Y3O2F5 (Pnma, #62) was studied in r2SCAN meta-GGA (remark: without LO-TO splitting), where its highest-frequency Γ mode without LO–TO splitting equals 593 cm⁻¹.
MnPS3 (R-3, #148) was studied in r2SCAN+rVV10 (remark: without LO-TO splitting), where its highest-frequency Γ mode without LO–TO splitting equals 566 cm⁻¹. In the lab, MnPS3 (monoclinic layered, C2/m) shows a highest zone-centre phonon of 580.2 cm⁻¹ (single crystal, 300 K, Raman).
Within r2SCAN+rVV10, CuLaSe2 (P2/m, #10) (remark: without LO-TO splitting) is found to have a highest-frequency Γ mode without LO–TO splitting of 199 cm⁻¹.
Within r2SCAN meta-GGA, alpha-AlNaO2 (remark: without LO-TO splitting) is found to have a highest-frequency Γ mode without LO–TO splitting of 682 cm⁻¹.
Within PBEsol+U, MoCuF6 (P-1, #2) (remark: without LO-TO splitting) is found to have a highest-frequency Γ mode without LO–TO splitting of 613 cm⁻¹.
Cd3PCl3 (P-3m1) was studied in r2SCAN+rVV10 (remark: without LO-TO splitting), where its highest-frequency Γ mode without LO–TO splitting equals 389 cm⁻¹.
InYTeO6 (P-31c, #163) was studied in r2SCAN meta-GGA (remark: without LO-TO splitting), where its highest-frequency Γ mode without LO–TO splitting equals 722 cm⁻¹.
Within r2SCAN+rVV10, CsGdZnTe3 (Cmcm) (remark: without LO-TO splitting) is found to have a highest-frequency Γ mode without LO–TO splitting of 188 cm⁻¹.
LiEu2CN2Br3 (Fd-3m, #227) was studied in r2SCAN meta-GGA (remark: without LO-TO splitting), where its highest-frequency Γ mode without LO–TO splitting equals 2125 cm⁻¹.
PuSe2O6 (P21/c, #14) was studied in r2SCAN meta-GGA (remark: without LO-TO splitting), where its highest-frequency Γ mode without LO–TO splitting equals 843 cm⁻¹.
Within r2SCAN meta-GGA, SnNi3S4 (C2, #5) (remark: has imaginary modes; without LO-TO splitting) is found to have a highest-frequency Γ mode without LO–TO splitting of 330 cm⁻¹.
Co2Mn (P-3m1, #164) was studied in r2SCAN meta-GGA (remark: without LO-TO splitting), where its highest-frequency Γ mode without LO–TO splitting equals 271 cm⁻¹.
Within r2SCAN meta-GGA, Al3GaAs4 (P-43m, #215) (remark: without LO-TO splitting) is found to have a highest-frequency Γ mode without LO–TO splitting of 380 cm⁻¹.
Within r2SCAN meta-GGA, AgNaF4 (I4/mcm, #140) (remark: without LO-TO splitting) is found to have a highest-frequency Γ mode without LO–TO splitting of 578 cm⁻¹.
Within r2SCAN+U, W3RbCl9 (P-3, #147) (remark: without LO-TO splitting) is found to have a highest-frequency Γ mode without LO–TO splitting of 334 cm⁻¹.
Within r2SCAN+U, NiV2O6·4H2O (C2/c, #15) (remark: has imaginary modes; without LO-TO splitting) is found to have a highest-frequency Γ mode without LO–TO splitting of 3632 cm⁻¹.